First-principles data

zinc titanium nitride (P3m1, trigonal); GGA-PBEsol; volume 10.4 Å³ per atom
tetragonal hafnia; LDA+SOC; volume 10.5 Å³ per atom [measured: HfO2 (P21/c): volume 11.53 Å³/atom (diffraction)]
Ba5In (P4/mmm); GGA-PBEsol; volume 51.0 Å³ per atom
Li₄OBr₂ (I4/mmm, tetragonal), +1.5% uniaxial strain along [110]; HSE; volume 15.1 Å³ per atom
Ca2Zn2SiGe (P-6m2); GGA-PBEsol; volume 20.6 Å³ per atom
Mg₅SSeTe₃ (R3m, rhombohedral); r²SCAN+D3(BJ)-ATM; volume 29.4 Å³ per atom
LiLa₂RuO₆ (C2/m, monoclinic); SevenNet-l3i5 (machine-learned potential) (remark: not the ground state); volume 12.6 Å³ per atom [measured: LiLa2RuO6 (P21/c): volume 12.20 Å³/atom (diffraction)]
B1 titanium monocarbide, +2% uniaxial strain along [111]; HISS; volume 10.0 Å³ per atom [measured: unstrained TiC (Fm-3m): volume 10.13 Å³/atom (diffraction)]
BaMg₂Sb₂ (P-3m1, trigonal); N12; volume 31.4 Å³ per atom [measured: volume 31.92 Å³/atom (diffraction)]
Fr2AgAsCl6 (Fm-3m), +1.2% biaxial strain in the (001) plane; PET-MAD-S 1.6+D3(BJ) (machine-learned potential); volume 28.2 Å³ per atom
SiSn (Cm), at 6 GPa; GGA-PBEsol; volume 24.5 Å³ per atom
Mn₃Fe₂NiAl₆ (Cmmm, orthorhombic); HSE (remark: doubtful: it relaxed to a cell whose proportions differ from the given one's by over 8%); volume 13.9 Å³ per atom